Simulation summary

Within Meep, on r²SCAN, In5Bi2Te (space group Fmm2) is found to have a wire-grid polarizer extinction ratio at 193 nm of 7.2 dB and a wire-grid transmission for the passed polarisation at 193 nm of 26 %.
The (0001) surface of Li3PrS3 (space group R-3) was studied in r²SCAN (remark: 4f levels left out), where its E$_{vac}$ − E$_{VBM}$ equals 5.02 eV.
Sn$_{2}$Zr$_{6}$O (space group P4/mnc) was studied in PBEsol, where its V/N equals 19.5 Å3/atom.
Lu3SeS2 (space group P-3m1) was studied in anisotropic Eliashberg theory in r²SCAN, where its anisotropic Migdal–Eliashberg critical temperature T$_{c}$ calculated with r²SCAN equals 6.0 K.
Within r²SCAN+rVV10, Ga$_{5}$CuTe$_{8}$ (space group P$\bar{4}$2m) is found to have a computed band-gap energy of 0.55 eV.
Within GW (G0W0 from r²SCAN), RbF$_{3}$ (space group P2$_{1}$2$_{1}$2$_{1}$) (start: r²SCAN) is found to have a computed band-gap energy of 7.03 eV.
Within HSE06, SmCsGeSe$_{4}$ (space group P2$_{1}$2$_{1}$2$_{1}$) (remark: 4f levels left out) is found to have a computed band-gap energy of 2.57 eV. When it is measured, the band gap is 2.2 eV.
FeCu$_{3}$Na$_{4}$O$_{8}$ (space group P2/m) was studied in r²SCAN+U (remark: the magnetic order is undecided), where its maximum on-site magnetic moment equals 3.18 μB, its μ$_{0M}$ equals 0.01 T, its modulus of the electron spin polarization P(E$_{F}$) equals 52 % and its energy gain of the FM state over the most stable alternative spin configuration equals -1 meV per magnetic atom.
LaBa$_{4}$O$_{5}$ (space group I4) was studied in r²SCAN, where its r2SCAN resistivity of a square wire of width 8 nm at 300 K, including any spin-orbit correction equals 73.2 μΩ cm, its τ$_{Drude}$ (300 K, r2SCAN, SOC-corrected where applicable) equals 12.5 fs, its r2SCAN Ziman electron-phonon resistivity at 77 K, SOC-corrected where applicable equals 6.20 μΩ cm, its ħω_p (r²SCAN) equals 2.82 eV, its phonon-limited TCR at 300 K (r2SCAN, including any SOC correction) equals 0.384 % per K and its resistivity anisotropy ρ$_{max}$/ρ$_{min}$ (r2SCAN, with any spin-orbit correction) equals 1.23.
Within Slack's formula on r²SCAN's elastic constants, GaScO$_{3}$ (space group C2/m) is found to have a κ$_{lat}$ at 300 K from Slack's equation of 9.06 W/m·K.
Within r²SCAN, Nb$_{2}$AcCsO$_{7}$ (space group P4/mmm) is found to have a computed band-gap energy of 2.10 eV.
double perovskite WCa$_{3}$O$_{6}$ was studied in r²SCAN, where its clamped-ion dielectric permittivity ε(∞) equals 4.04, its frequency of the lowest-lying optical mode equals 77 cm⁻¹ and its maximum phonon frequency ω$_{max}$ at Γ (with NAC) equals 812 cm⁻¹.
Within HSE06, Ga2TcCl6 (space group Fm-3m, No. 225) is found to have a computed band-gap energy of 2.79 eV.
Within HSE06, Ca2Ta2O7 (space group Fd-3m) is found to have a lattice thermal conductivity along the a axis at 300 K from the Boltzmann transport equation with HSE06 of 3.02 W/m·K, a BTE-calculated LTC along the b axis at 300 K using HSE06 of 3.02 W/m·K, a lattice thermal conductivity along the c axis at 300 K (BTE, HSE06) of 3.02 W/m·K, a phonon mean free path at which the normalized cumulative κ$_{L}$ reaches 0.5 (BTE with HSE06, T = 300 K) of 10.7 nm, an average isotopically pure lattice thermal conductivity at 300 K (BTE, HSE06) of 3.04 W/m·K and a Γ$_{4ph}$/Γ$_{total}$ of heat-carrying modes (300 K, BTE, HSE06) of 20.1 %.
Within r²SCAN, In$_{2}$Mg$_{2}$S$_{5}$ (space group P$\bar{3}$m1) is found to have a B$_{0}$ of 31 GPa.
Within Ziman's formula (on r²SCAN's electron-phonon coupling, with PBEsol's spin-orbit correction), SnPd$_{2}$Ba (space group Pmmn) is found to have a phonon-limited TCR at 300 K (r2SCAN, including any SOC correction) of 0.342 % per K.
Cs2NiCl5 (space group P4/mmm) was studied in HSE06, where its computed band-gap energy equals 1.80 eV.
Ga$_{2}$MgTe$_{4}$ (space group I$\bar{4}$) (temperature: 300, grain: 20, mass of: Mg, mass: 112.4) was studied in Boltzmann equation in r²SCAN, with Mg's mass set to 112.4, where its relative coherence contribution to the lattice thermal conductivity at 300 K (BTE, r2SCAN, one element's mass changed) equals 1.17 %, its four-phonon contribution to the total scattering rate of heat-carrying phonons at 300 K with one element's mass modified (BTE, r2SCAN) equals 8.5 %, its mean free path above which phonons carry half of the heat at 300 K (Boltzmann transport equation, r²SCAN, altered mass for one element) equals 84.5 nm, its κ$_{L}$ along a at 300 K (BTE, r2SCAN, one element's mass modified) equals 3.28 W/m·K, its b-axis lattice thermal conductivity at 300 K (BTE, r2SCAN) with the atomic mass of one element changed equals 3.28 W/m·K and its r²SCAN Boltzmann transport lattice thermal conductivity κ$_{lat}$ along c at 300 K with an artificial mass for one element equals 4.16 W/m·K.
Within r²SCAN, Ti$_{4}$CN$_{2}$ (space group Cmcm) is found to have a net spin moment of 0.00 μB per atom.
Within r²SCAN+rVV10, InGeSe$_{3}$ (space group P$\bar{3}$1m) is found to have a phonon thermal conductivity κ$_{ph}$ in the direction where it is highest, from the Boltzmann equation with r2SCAN at 300 K of 4.56 W/m·K.
Zr5Zn4 (space group P63/mcm) was studied in r²SCAN, where its E$_{form}$ equals -0.23 eV per atom.
Within Meep, on r²SCAN with the gap of HSE06, Mo$_{2}$ScKO$_{8}$ (space group P$\bar{3}$m1) is found to have a flat-lens zone efficiency at λ = 532 nm of 20.8 %.
Within Meep, on r²SCAN+U, Ruddlesden–Popper V$_{2}$Sr$_{3}$O$_{7}$ (space group I4/mmm) (gap: own, wavelength: 365, period: 100, width: 30, height: 150) is found to have a wire-grid polarizer extinction ratio at 365 nm of 14.7 dB and a wire-grid transmission for the passed polarisation at 365 nm of 71 %.
Within r²SCAN, Co$_{6}$Si$_{2}$B (space group P$\bar{6}$2m) is found to have a modulus of elasticity in shear of 100 GPa and a Young's modulus of elasticity of 263 GPa.
Within r²SCAN, half-Heusler SnPtTi is found to have a density of 10.14 g/cm³, a decomposition energy (negative if stable) of -259 meV per atom and a cohesive energy E$_{c}$ of 5.48 eV per atom.
Within strained cells' stresses (r²SCAN+rVV10), ordered Mg$_{0.2}$Zn$_{0.8}$Se (space group I$\bar{4}$) (temperature: 600, bands: hse06, carriers: electrons, doping: 19) is found to have a longitudinal elastic constant c$_{l}$ (input to AMSET) of 99 GPa.
The (221) surface of Ga$_{2}$FeMn (space group P4/mmm) was studied in r²SCAN, where its surface energy σ equals 1.49 J/m2.
Within r²SCAN+rVV10, Pd$_{8}$Se (space group I4/mmm) is found to have a net spin moment of 0.00 μB per atom.
Within r²SCAN, the (111) surface of Si$_{3}$C (space group P$\bar{4}$m2) is found to have an E$_{vac}$ − E$_{F}$ of 4.73 eV.
Within r²SCAN, of the electrons alone, at long wavelengths, InLa$_{3}$Te$_{6}$ (space group Cmc2$_{1}$) is found to have a birefringence magnitude of 0.110 and a refr. index of 2.916.
Co$_{4}$YCa (space group F$\bar{4}$3m) was studied in r²SCAN, where its density equals 6.52 g/cm³, its decomposition energy (negative if stable) equals 141 meV per atom, its cohesive energy E$_{c}$ equals 4.14 eV per atom and its total DOS at the Fermi energy equals 1.23 per eV per atom.
Zr$_{2}$BN (space group Cmcm) was studied in r²SCAN, where its modulus of elasticity in shear equals 130 GPa and its Young's modulus of elasticity equals 322 GPa.